First-principles data

Lu2S2Te (Immm, No. 71), same cell size and shape as Y2S2Te | HSE06 hybrid DFT | calculated smallest direct gap: 3.077 eV
GeTi2C2Sn (I-4m2), on the lattice of GeSi2C2Sn | DFT-LDA | density of states within about 0.2 eV of the Fermi level: 0.357 states/eV per atom
sodium titanium disulfide (P-3m1, No. 164), at 10 GPa | HSE06 hybrid DFT | density of states within about 0.2 eV of the Fermi level: 0.404 states/eV per atom | mean Fermi velocity: 4.662 10⁵ m/s
Y6WO12 (R-3, No. 148), uniaxial strain ε = +2% along [0001] | HSE06 hybrid DFT | mean transverse strain: -0.517 %
Ti2TaMoRh2 (P4mm, No. 99) | DFT (PBEsol) | lowest optical phonon at the zone centre (negative if imaginary): 60.57 cm⁻¹
Sb2Te2Se (Immm, No. 71) | MACE-MPA-0 (machine-learned potential) (remark: without LO-TO splitting) | top optical phonon: 147 cm-1; vs experiment: Sb2Te2Se (rhombohedral tetradymite-type, R-3m): highest zone-centre phonon 168 cm⁻¹ (300 K, polarised micro-Raman)
Au2AsBi (I-42d, No. 122) | MACE-MPA-0 (machine-learned potential) | volume: 25.3 Å³/atom
NiTlS (C2/m, No. 12) | r2SCAN meta-GGA | mean distance from the S site to its 3 nearest neighbours: 2.197 Å